Hg2SO4 (space group P2/c) / r2SCAN / cohesive energy per atom: 3.23 eV per atom
alpha-Bi2Mo3O12 / r²SCAN+D3 (remark: D3 may have made this false) / average volume per atom: 13.9 Å3/atom; vs measured: volume 14.13 Å³/atom (296 K, diffraction)
cubic BaTiO3 (space group Pm-3m) / revPBE+D3 / C33: 297 GPa / C44: 123 GPa / C66: 123 GPa; vs measured: C44 108 GPa (cubic, single crystal, paraelectric phase)
spinel Na2WO4 / AM05 / average volume per atom: 13.9 Å3/atom; vs measured: volume 13.59 Å³/atom (298 K, diffraction)
spinel CdCr2O4 (space group Fd-3m), on the r2SCAN structure / HSE06 (remark: on the structure from r²SCAN, of the electrons alone, at long wavelengths) / optical index n: 2.11 / Δn: 0.000
Pd3P2S8 (space group P-3m1) / r2SCAN / average volume per atom: 24.3 Å3/atom; vs measured: volume 22.54 Å³/atom (diffraction)
hcp Hf (space group P63/mmc) / SCAN / C33: 200 GPa / C44: 49.3 GPa / C66: 56.1 GPa; vs measured: C33 197 GPa (experimental value quoted from Landolt-Börnstein), C44 55.7 GPa, C66 57.2 GPa (hcp, single crystal, 73 K, contains 4.1 mass% Zr)
parascandolaite (KMgF3) / B3LYP / isotropic shear modulus: 46.0 GPa / aggregate Young's modulus: 114 GPa / isotropic Poisson's ratio: 0.237 / C11: 131 GPa / C12: 42.9 GPa / C13: 42.9 GPa; vs measured: shear modulus 48.9 GPa (298 K, ultrasonic pulse superposition), Poisson's ratio 0.234 (perovskite, single crystal, 298 K, Hill average of single-crystal constants, ultrasonic pulse), C11 138.5 GPa (298 K, ultrasonic pulse superposition), C12 44.1 GPa (298 K, ultrasonic pulse superposition)
1T-VCl2 / optB88-vdW / lattice constant a: 3.520 Å / lattice constant c: 5.834 Å; vs measured: a = 3.601, c = 5.835 Å (CdI2 type)
frankdicksonite (BaF2), on the r2SCAN+D4 structure / r2SCAN (remark: of the electrons alone, at long wavelengths) / optical index n: 1.51 / Δn: 0.000; vs measured: refractive index 1.47 (at 800 nm)
cerussite (PbCO3) / optB88-vdW / lattice constant a: 6.112 Å / cell parameter along the b axis: 5.223 Å / lattice constant c: 8.539 Å; vs measured: a = 5.19 Å (oP20, on the paper's own axes)
tellurantimony (Sb2Te3) / MS2 / longitudinal velocity of sound: 1.97 km/s / shear sound velocity: 1.31 km/s / Debye temperature θD: 109 K; vs measured: longitudinal speed of sound 2900 m/s (bulk reference value), transverse speed of sound 1.75 km/s (polycrystal, 300 K, resonant ultrasound), Debye temperature 157 K
szomolnokite (FeSO4·H2O) / r²SCAN0 / spin moment per Fe atom: 3.50 μ_B
zinc-blende GaSb (space group F-43m) / optB86b-vdW / average volume per atom: 29.3 Å3/atom
chrysoberyl (BeAl2O4) / optB86b-vdW / isotropic shear modulus: 153 GPa / aggregate Young's modulus: 373 GPa / isotropic Poisson's ratio: 0.220 / C11: 416 GPa / C12: 118 GPa / C13: 104 GPa; vs measured: shear modulus 160 GPa (chrysoberyl, single crystal, 298 K, isotropic average), Young's modulus 470 GPa (chrysoberyl, single crystal, approximate value), Poisson's ratio 0.3
gamma-CuI (space group F-43m) / HSEsol / high-frequency dielectric constant ε∞: 5.18; vs measured: electronic permittivity 5.5 (optical dielectric constant)